Rb3Ag3Bi2 [P-6m2], lattice fixed to that of K3Ag3Bi2; PBE; density of electronic states g(E) within roughly 0.2 eV on either side of the Fermi level: 0.170 states/eV per atom
CdI2-type VTe2, +3% uniaxial strain parallel to [0001]; r2SCAN+rVV10; density of electronic states g(E) within roughly 0.2 eV on either side of the Fermi level: 0.622 states/eV per atom; mean carrier speed at the Fermi energy: 2.602 10⁵ m/s; electron spin polarization in an energy window around EF: 70.29 %; maximum atom-resolved spin moment: 1.513 Bohr magnetons
TbIn2Ga [Fm-3m], lattice fixed to that of TbAg2Ga; PBEsol; density of electronic states g(E) within roughly 0.2 eV on either side of the Fermi level: 1.796 states/eV per atom; mean carrier speed at the Fermi energy: 2.288 10⁵ m/s; electron spin polarization in an energy window around EF: -71.55 %; maximum atom-resolved spin moment: 5.602 Bohr magnetons
Ca3La3CdPb [R-3m]; PBEsol; density of electronic states g(E) within roughly 0.2 eV on either side of the Fermi level: 1.104 states/eV per atom
SbPbPCl, isolated sheet; BLYP (remark: doubtful); density of electronic states g(E) within roughly 0.2 eV on either side of the Fermi level: 0.316 states/eV per atom
Sr2NbTiO6 [P4/mmm], under biaxial strain of +3% in the (110) plane, other dimensions fixed; PBEsol (remark: doubtful: the k-mesh, or the interpolation on it, may be too coarse); density of electronic states g(E) within roughly 0.2 eV on either side of the Fermi level: 0.209 states/eV per atom
PtIrGe2 [Pmc21]; TPSS; density of electronic states g(E) within roughly 0.2 eV on either side of the Fermi level: 0.161 states/eV per atom
cubic MoC [Fm-3m], at 3 GPa; revTPSS; density of electronic states g(E) within roughly 0.2 eV on either side of the Fermi level: 0.621 states/eV per atom; mean carrier speed at the Fermi energy: 5.874 10⁵ m/s
rock-salt ZrN; PBE; density of electronic states g(E) within roughly 0.2 eV on either side of the Fermi level: 0.342 states/eV per atom; mean carrier speed at the Fermi energy: 9.986 10⁵ m/s; arithmetic mean of the Voigt and Reuss shear moduli: 148.5 GPa; polycrystalline Young's modulus (Hill): 371.9 GPa; stiffness matrix element C11: 533.7 GPa; stiffness matrix element C12: 108.6 GPa; vs expt.: shear modulus 157 GPa (cubic rocksalt), Young's modulus 510 GPa (fcc), C11 471 GPa (295 K, neutron scattering), C12 88 GPa (295 K, neutron scattering)
B31 NiSi, (001) biaxial strain, ε = -1%; PBE; density of electronic states g(E) within roughly 0.2 eV on either side of the Fermi level: 0.297 states/eV per atom; mean in-plane stress σ∥ (positive = tensile): -2.896 GPa
Ga2Pb [P-3m1]; PBEsol; density of electronic states g(E) within roughly 0.2 eV on either side of the Fermi level: 0.390 states/eV per atom; mean carrier speed at the Fermi energy: 13.09 10⁵ m/s
VNbO4 [Cmmm], -1.6% biaxial strain in the (001) plane; PBEsol; density of electronic states g(E) within roughly 0.2 eV on either side of the Fermi level: 0.655 states/eV per atom; electron spin polarization in an energy window around EF: 85.92 %; maximum atom-resolved spin moment: 1.528 Bohr magnetons; energy difference ΔE with respect to the unstrained lattice: 7.057 meV per atom; mean in-plane stress σ∥ (positive = tensile): -5.520 GPa